Computed values

- NiGa3S6 in P1: DFT (r2SCAN) E_f -0.61 eV/atom
- MnBi2 in I4/mcm: DFT-PBE largest local moment 3.51 Bohr magnetons, magnetisation μ_0M 0.53 T, spin polarization ratio at the Fermi energy (absolute value) 14 %, energy gain of the FM state over the most stable alternative spin configuration 63 meV per magnetic atom
- beta-molybdenum monoboride (010): DFT (r2SCAN) E_vac − E_F 4.60 eV
- AlCo3Fe4 in R-3m: DFT-PBE magnetic moment per atom 1.74 μB/atom
- V2ReNi in Fm-3m, no spin: DFT (r2SCAN) E_f -0.17 eV/atom
- RbBe2AlF8 in P-3: r²SCAN0 E_f -3.68 eV/atom
- germanium disulfide-II: HSEsol calculated energy band gap 3.63 eV; vs observed: GeS2 (amorphous): optical gap 3.2 eV (298 K, approximate)
- Al2NiYb in Cmcm: DFT (r2SCAN) magnetic moment per atom 0.07 μB/atom
- Zr3Co in Pnma: DFT-PBEsol crystallographic density D_x 7.14 g/cm^3, Fermi-level density of states 1.39 per eV per atom; vs observed: Zr3Co (PuBr3 (BRe3) type, Cmcm): density 7.07 g/cm³
- BiHfPt in F-43m: DFT-PBE magnetic moment per atom 0.00 μB/atom
- LiMgO6OsTi in R3: DFT (r2SCAN) mean atomic volume 10.1 Å3/atom
- C2DyNi in Amm2: DFT-PBE (remark: 4f levels left out) calculated energy band gap 0.00 eV
- Br3PZn3 in Pm: r²SCAN+rVV10 crystallographic density D_x 4.35 g/cm^3, ΔE vs. competing phases -13 meV per atom, crystal binding energy relative to isolated atoms 2.62 eV/atom
- Ag3F12K5 in P-1: DFT (r2SCAN) crystallographic density D_x 3.68 g/cm^3, ΔE vs. competing phases -1 meV per atom, crystal binding energy relative to isolated atoms 3.36 eV/atom, Fermi-level density of states 0.18 per eV per atom
- BiHfO6Ta in Pna21, start: r²SCAN: G0W0 from r²SCAN minimum direct G0W0 band gap (r2SCAN starting point) 5.35 eV, r2SCAN-based G0W0 direct–fundamental gap difference 0.23 eV
- Mg7Fe3O10 in P-3m1: DFT (r2SCAN) E_f -2.46 eV/atom
- CMoNTa in Pmm2: r²SCAN+rVV10 mean atomic volume 10.5 Å3/atom
- Ce2O6ScY in P21/c: DFT (r2SCAN) crystallographic density D_x 6.02 g/cm^3, ΔE vs. competing phases 32 meV per atom, crystal binding energy relative to isolated atoms 7.06 eV/atom
- AgGaSe4Si in Pc: hybrid DFT (HSE06) calculated smallest direct band-gap energy E_g,dir 2.77 eV
- LaO6ScY2 in P-1: DFT-PBE magnetic moment per atom 0.00 μB/atom
- AlCeGe2Li in P3m1: DFT-PBE mean atomic volume 21.7 Å3/atom
- AlCo2Si2 in P-3m1: DFT-PBE crystallographic density D_x 5.39 g/cm^3, ΔE vs. competing phases 8 meV per atom, crystal binding energy relative to isolated atoms 5.05 eV/atom, Fermi-level density of states 0.30 per eV per atom
- N2Nb5Zr3 in P4/nmm: DFT (r2SCAN) crystallographic density D_x 7.88 g/cm^3, ΔE vs. competing phases 34 meV per atom, crystal binding energy relative to isolated atoms 6.65 eV/atom, Fermi-level density of states 1.01 per eV per atom
- NaPdF4 in P21/c: DFT-PBE calculated energy band gap 0.00 eV
- LiO6Si2Y in C2/c: DFT (r2SCAN) mean atomic volume 11.5 Å3/atom
- thallium niobate in C2/m: DFT (r2SCAN) crystallographic density D_x 6.86 g/cm^3, ΔE vs. competing phases -31 meV per atom, crystal binding energy relative to isolated atoms 5.73 eV/atom
- B2MnO4 in C2/c: r²SCAN+U+rVV10 magnetic moment per atom 0.00 μB/atom
- K2PbO3 in P63/mcm: DFT (r2SCAN) mean atomic volume 16.2 Å3/atom; vs observed: volume 15.87 Å³/atom (diffraction)
- ordered Cd0.5Zn0.5S in Pna21: DFT (r2SCAN) magnetic moment per atom 0.00 μB/atom
- CuF4Mg in P21/c: DFT (r2SCAN) calculated energy band gap 1.34 eV
- AsMnNaO4 in Pc, element: Na: r²SCAN+U average binding energy of the Na atoms 3.76 eV/atom, average potential vs. Na metal for complete Na removal 3.76 V, (V_filled − V_empty)/V_empty for Na insertion 25.0 %, energy above competing phases after complete Na removal 144 meV per atom, hull distance of the fully Na-depleted structure 144 meV per atom
- Mn5Co3As2 in P42/mmc: PBE, unrelaxed mean altermagnetic splitting ⟨ΔE⟩ (GGA-PBE) 0.045 eV, maximum altermagnetic spin splitting (PBE) 0.38 eV, maximum spin polarization of the current over all directions (PBE) 7 %, largest PBE site magnetic moment 3.34 Bohr magnetons